Computed values

Q: What does r2SCAN+SOC give for a (110) slab of Zr2VN2 (C2/m) (8.2 Å thick film) (remark: doubtful: it includes the strain energy of another functional's geometry)?
A: The surface energy is 2.72 J m⁻².

Q: What does r2SCAN+SOC give for a (100) slab of BaPt2Al2 (P4/nmm) (6.6 Å thick film)?
A: The surface energy is 0.88 J m⁻².

Task: estimate the DFT (LDA) result for a (11-20) slab of Hf2ZrNbN3 (R3m) (7.9 Å thick film).
Answer: density of electronic states g(E) within roughly 0.2 eV on either side of the Fermi level 0.565 states/eV per atom

Task: estimate the DFT-HSE06 result for ZrSn3O8 (Immm).
Answer: average distance between Zr and its 6 nearest neighbours 2.091 Å

Q: What does DFT-PBEsol give for a thin (10-10)-oriented layer of Sc2Co3Al (thickness t ≈ 9 Å (ordered-cell indices), Ni substitution at the outermost Co sites)?
A: The work function Φ is 3.56 eV.

Q: What does PET-OMat-S (machine-learned potential) give for Sr2AuSb (Fm-3m)?
A: The average volume per atom is 31.1 Å³ per atom.

Task: estimate the HSE12s result for V5P3N (P6_3/mcm).
Answer: density of electronic states g(E) within roughly 0.4 eV on either side of the Fermi level 0.591 states/eV per atom

Q: What does DFT-HSE06 give for Cd3Hg3S4Se2 (P3m1)?
A: The theoretical E_LUMO − E_HOMO is 0.680 eV.

Task: estimate the DFT-r2SCAN result for the (11-20) surface of TiIrGe (P-6m2) (8.5 Å film).
Answer: mean nearest-neighbour distance 2.527 Å, height difference between the highest and lowest nuclei in the film 6.860 Å and minimum atomic pair distance r_min 2.408 Å

Task: estimate the DFT-PBEsol result for MgCu9Sn2 (R-3m).
Answer: density of electronic states g(E) within roughly 0.4 eV on either side of the Fermi level 0.346 states/eV per atom

Q: What does rev-vdW-DF2 give for ordered WS1.5Te0.5 (C2/m)?
A: The average volume per atom is 19.8 Å³ per atom.

Q: What does DFT-r2SCAN give for a (10-11) slab of Ta6NbCo6 (R-3m) (4.2 Å thick film)?
A: The density of electronic states g(E) within roughly 0.2 eV on either side of the Fermi level is 0.921 states/eV per atom, the spin polarisation in the vicinity of the Fermi level is -13.05 % and the largest local magnetic moment (spin contribution) is 1.362 Bohr magnetons.

Task: estimate the r2SCAN+rVV10 result for an iodine dopant on a selenium site in AgAl3As2Se2 (P-4m2) (x_I = 12.5%).
Answer: theoretical max. energy gap near E_F 1.598 eV and theoretical E_LUMO − E_HOMO 0.000 eV

Q: What does WC give for Sc5Ag4Al (P4/mmm)?
A: The density of electronic states g(E) within roughly 0.2 eV on either side of the Fermi level is 0.775 states/eV per atom.

Task: estimate the DFT-r2SCAN result for LiVTiSe4 (Cm).
Answer: theoretical bandgap energy 0.00 eV

Q: What does DFT-PBEsol give for a neutral copper vacancy (site 2 of 7) in AuCu14Al (Amm2) (48-atom supercell)?
A: The density of electronic states g(E) within roughly 0.4 eV on either side of the Fermi level is 0.315 states/eV per atom.

Q: What does DFT-PBEsol give for a selenium dopant on a sulfur site in ordered YTe0.5S0.5 (P6_3/mmc) (substituted fraction x = 1/8)?
A: The density of electronic states g(E) within roughly 0.4 eV on either side of the Fermi level is 0.319 states/eV per atom.

Q: What does DFT-PBEsol give for the (10-10) surface of Li2IrSi3 (P63/mmc) (4.3 Å film) (remark: doubtful)?
A: The density of electronic states g(E) within roughly 0.2 eV on either side of the Fermi level is 0.397 states/eV per atom.

Task: estimate the DFT-PBEsol result for a neutral manganese vacancy in Cr5MnSi2 (P-4m2) (32-atom supercell).
Answer: density of electronic states g(E) within roughly 0.4 eV on either side of the Fermi level 0.767 states/eV per atom

Q: What does BLYP+U give for a gold dopant on a vanadium site in alpha-vanadium(V) oxide (substituted fraction x = 1/8)?
A: The total spin magnetic moment of the cell is 2.002 Bohr magnetons and the largest local magnetic moment (spin contribution) is 0.862 Bohr magnetons.

Q: What does r2SCAN+rVV10+SOC give for a barium dopant on a calcium site (next to 4 As and 6 Pt) in CaPtAs (Pmc2_1) (substituted fraction x = 1/8) (remark: doubtful: it includes the strain energy of another functional's geometry)?
A: The substitution energy E_sub is 0.57 eV.

Q: What does DFT-PBEsol give for a (110) slab of Pb4SnSeTe4 (I4mm) (9.5 Å thick film)?
A: The surface energy is 0.22 J m⁻².

Q: What does DFT-r2SCAN give for PuP (Fm-3m)?
A: The density of electronic states g(E) within roughly 0.4 eV on either side of the Fermi level is 1.576 states/eV per atom, the spin polarisation in the vicinity of the Fermi level is 96.06 % and the largest local magnetic moment (spin contribution) is 4.960 Bohr magnetons.
When PuP (Fm-3m) is measured, the ordered moment is 0.75 μB (for Pu).

Task: estimate the DFT (LDA) result for the (100) surface of ScFe4As2 (P42/mnm) (3.5 Å film) (remark: doubtful: it includes the strain energy of another functional's geometry).
Answer: surface energy 2.08 J m⁻²